{"formula": "RhPtGa3", "sg": "Immm", "xc": "r2SCAN", "reflectance (450 nm) [%]": 51, "reflectance (550 nm) [%]": 56, "reflectance (633 nm) [%]": 58, "reflectance (650 nm) [%]": 59}
{"formula": "tetradymite (Bi2Te2S)", "sg": "R-3m", "xc": "GW (G₀W₀@r²SCAN)", "calculated least direct gap [eV]": 0.85, "quasiparticle weight at valence top": 0.76, "quasiparticle weight at conduction bottom": 0.78, "measured": "band gap 0.22 eV (polycrystal, from the Seebeck coefficient against temperature)"}